Simulation summary

B3 magnesium telluride; HSE06 hybrid DFT; calculated lowest direct bandgap 3.33 eV [expt.: band gap = 3.6 eV]
ThCe$_{2}$O$_{6}$ (space group Immm, orthorhombic); HSE06 hybrid DFT; calculated lowest direct bandgap 3.55 eV
rutile-type zirconium(IV) oxide; HSE06 hybrid DFT; calculated lowest direct bandgap 5.28 eV; ρ$_{calc}$ 5.35 g/cm³; ΔE vs. competing phases 51 meV atom⁻¹ [expt.: ZrO2 (monoclinic, P21/c): smallest direct gap = 5.3 eV (electron energy loss spectroscopy); ZrO2 (α, P21/c): density = 5.68 g/cm³]
sodium trivanadate (space group P2$_{1}$/m, monoclinic); HSE06 hybrid DFT; calculated lowest direct bandgap 3.37 eV